DFT results

Crystal; Space group; Method; Volume [Å³ per atom]; measured
Re25Ga4; I-43m; DFT (r2SCAN); 15.0; -
Ba2Si3O8; P21/c; DFT (r2SCAN); 15.8; volume = 15.64 Å³/atom (diffraction)